First-principles data

crystal  symmetry  case  theory  remark  result  experiment
TaVCSn  Pmm2  -  LAK  doubtful: it includes the strain energy of another functional's geometry  E_form 0.8 eV per atom  -
FeNiBAs  Pm  at 6 GPa  GGA-PBE  doubtful: the cell isn't fully relaxed  magnetic moment per atom 0.2 μB/atom  -
YAgO2  P63/mmc  +3.6% biaxial strain in the (0001) plane  HSE06@PBE  -  calculated E_gap 3.8 eV  -
Ba2MnAs2O8  C2/m  -  PBE+U  -  magnetic moment per atom 0.0 μB/atom  -
NiGe  F-43m  -  WC  doubtful: it includes the strain energy of another functional's geometry  E_form 0.3 eV per atom  -
SrCaAsI  Pmm2  -  GGA-PBEsol  -  cell parameter a 4.832 Å; cell parameter along the b axis 4.908 Å; c-axis lattice parameter 7.292 Å; crystal density 3.164 g/cm3; average nearest-neighbor distance 2.916 Å  -
V2Se5  I4/mmm  under an applied pressure of 1.5 GPa  GGA-PBE  -  V/N 34 Å3/atom  -
Cs2Sn2Cl3Br3  P4mm  -  GGA-PBE  -  cell parameter a 5.765 Å; c-axis lattice parameter 11.53 Å; crystal density 3.679 g/cm3; average nearest-neighbor distance 3.075 Å; min. Sn–1NN distance 2.712 Å; maximum distance from Sn to its first-shell neighbors 3.012 Å  -
ZnFeO2  P4/mmm  -  rev-vdW-DF2  -  E_form -1.0 eV per atom  -
PdNi3Ge4  Pm  +3% [010] uniaxial strain  GGA-PBE  -  N(E) within ~0.2 eV of EF 0.336 states/eV per atom; strain energy 3.669 meV per atom; axial stress under uniaxial loading (tensile positive) 2.605 GPa  -
Co6Pd  C2/m  -2% isotropic strain within the (100) plane  GGA-PBEsol  -  V/N 11 Å3/atom  -
Li2HOCl  Pnma  -  GGA-PBEsol  -  crystal density 1.523 g/cm3; average nearest-neighbor distance 1.613 Å; cell parameter a 9.649 Å; cell parameter along the b axis 5.410 Å; c-axis lattice parameter 5.544 Å; average nearest-neighbor distance at the 5-coordinate Cl site 2.374 Å  -
CuSnO2  P4mm  -  rev-vdW-DF2  -  crystal density 5.731 g/cm3; average nearest-neighbor distance 2.032 Å; cell parameter a 3.849 Å; c-axis lattice parameter 4.190 Å; average nearest-neighbor distance at the 4-coordinate Cu site 1.956 Å  -
antifluorite Mg2Ge  -  under an applied pressure of 1 GPa  GGA-PBE  -  conduction-band effective mass 0.22 m₀  Mg2Ge (Fm-3m) at ambient pressure: electron mass 0.18 m_e (quoted in a review)
Ga3AlN4  Cm  +3% biaxial strain in the (001) plane, other dimensions held  GFN1-xTB (tight binding)  -  strain energy 15.21 meV per atom; average in-plane stress (σxx + σyy)/2 (tensile > 0) 5.957 GPa  -
WVO4  Cmmm  -  r²SCAN  -  magnetic moment per atom 0.4 μB/atom  -
AsNbO4  Pmn2_1  -  PBE+D3(BJ)  -  cell parameter a 3.933 Å; cell parameter along the b axis 7.262 Å; c-axis lattice parameter 6.237 Å; crystal density 4.322 g/cm3; average nearest-neighbor distance 1.853 Å; min. O–1NN distance 1.759 Å  -
Ge2STe  Cm  +2% isotropic strain within the (001) plane  GGA-PBEsol  -  V/N 23 Å3/atom  -
ZrS2  -  2D form, strained -1.5% along both in-plane axes  GGA-PBEsol  -  lowest ω_opt(Γ) (< 0 if imaginary) 108.1 cm-1  -
WMoSSe3  Cm  -  PET-OMat-S+D3(BJ) (machine-learned potential)  without LO-TO splitting  highest optical phonon frequency at Γ 398 cm-1  -
Sc2InGaAl2N6  C2  ordered, space group C2, 43% unlike pairs  PET-OMat-S (machine-learned potential)  -  E_form -0.9 eV per atom  -
2H-WSe2  P6_3/mmc  -2.4% isotropic strain within the (0001) plane  GFN1-xTB (tight binding)  without LO-TO splitting  highest optical phonon frequency at Γ 319 cm-1  unstrained WSe2 (P63/mmc): highest zone-centre phonon 310 cm⁻¹ (resonant Raman scattering)
Rb3LiO2  Pn-3m  -  HSE  -  calculated lowest direct bandgap 2.309 eV  -
OsNi2Si  Fm-3m  -  SevenNet-l3i5 (machine-learned potential)  without LO-TO splitting  highest optical phonon frequency at Γ 167 cm-1  -
Ti2S3Te  P3m1  -2% biaxial strain in the (0001) plane  DFT-LDA  -  N(E) within ~0.2 eV of EF 0.725 states/eV per atom  -
W3MoO12  P4mm  -1% isotropic strain within the (001) plane  GGA-PBEsol  -  lattice strain Δd/d0 of the (001) planes 0.973 %  -
SrTiO3  R3m  -  HSE  -  calculated E_gap 3.3 eV  SrTiO3 (cubic perovskite, Pm-3m): band gap 3.2 eV
YTaO4  P-4m2  -  PW91  -  calculated lowest direct bandgap 2.872 eV  YTaO4 (C2/c): band gap 5.0 eV (transmittance)
GeSiO4  P-42_1m  +0.5% [001] uniaxial strain  HSE06@PBE  -  calculated E_gap 4.9 eV  -
RuNiAl2  P4/mmm  -  GGA-PBEsol  -  V/N 13 Å3/atom  -
InGa3Te2Se2  P3m1  -  HSE06@PBE  -  calculated E_gap 0.9 eV  -
Al2AsBi  R3m  -  GGA-PBEsol  -  crystal density 5.162 g/cm3; average nearest-neighbor distance 2.539 Å; cell parameter a 4.245 Å; c-axis lattice parameter 20.90 Å; average nearest-neighbor distance at the 4-coordinate Bi site 2.684 Å  -